formula & symmetry & experiment & method & remark & result \\
\hline
scheelite-type europium(II) tungstate & - & a = 5.411, c = 11.936 Å (scheelite type) & HSE06+D3 & D3 may have made this false & length of lattice vector a 5.383 Å; c-axis length 11.794 Å \\
lanthanum copper oxytelluride & P4/nmm, tetragonal & a = 4.181, c = 9.342 Å (Rietveld refinement of powder diffraction) & PBE & - & length of lattice vector a 4.190 Å; c-axis length 9.428 Å \\
columbite magnesium niobate & - & a = 14.188, b = 5.7, c = 5.033 Å (diffraction, on the paper's own axes) & B3LYP & - & length of lattice vector a 14.268 Å; cell length b 5.776 Å; c-axis length 5.064 Å \\
pentaniobium trisilicide & I4/mcm, tetragonal & a = 6.57 Å (α, tetragonal) & r²SCANh & - & length of lattice vector a 6.564 Å; c-axis length 11.879 Å \\
dicalcium magnesium disilicate & P-42$_1$m, tetragonal & a = 7.84, c = 5.015 Å (åkermanite) & MS2 & - & length of lattice vector a 7.819 Å; c-axis length 4.988 Å \\
Cu2ZnSnSe4 & I-42m & a = 5.696, c = 11.385 Å & revPBE & - & length of lattice vector a 5.817 Å; c-axis length 11.631 Å \\
downeyite (selenium(IV) oxide) & - & a = 8.35, c = 5.05 Å (tetragonal) & MS2 & - & length of lattice vector a 8.428 Å; c-axis length 5.082 Å \\
Co$_2$GaTi & Fm-3m, cubic & a = 5.848 Å (298 K) & HSE06+D3 & - & length of lattice vector a 5.782 Å \\